Calculated properties

DFT (PBEsol) run on TaAs2 (tantalum diarsenide) (space group C2/m) finished: volume = 17.7 Å^3/atom
DFT (PBEsol) run on Ca6Mg2CN (space group P4/mmm), SL with (m, n) = (1, 1) finished: volume = 25.4 Å^3/atom
DFT (PBEsol) run on CeIrSi (space group I41md) finished: volume = 19.7 Å^3/atom [observed: CeIrSi (P213): volume 20.75 Å³/atom (diffraction)]
MACE-MPA-0 (machine-learned potential) run on Sc2AgCu (space group Cmcm) finished: volume = 18.9 Å^3/atom
DFT (r2SCAN) run on Sc4Mn2Fe2Si3Ge (space group Pm), SL with (m, n) = (4, 4) finished: volume = 16.4 Å^3/atom
DFT (PBEsol) run on Ca2Rh2SiGeN2 (space group P21/m), SL with (m, n) = (2, 2) finished: volume = 15.9 Å^3/atom
revTPSS run on NbVCr4 (space group F-43m), SL with (m, n) = (1, 1) finished: volume = 12.8 Å^3/atom
MACE-MPA-0+D3(BJ) (machine-learned potential) run on wurtzite indium arsenide (space group P63mc) finished: volume = 28.8 Å^3/atom [observed: InAs (F-43m): volume 27.79 Å³/atom (diffraction)]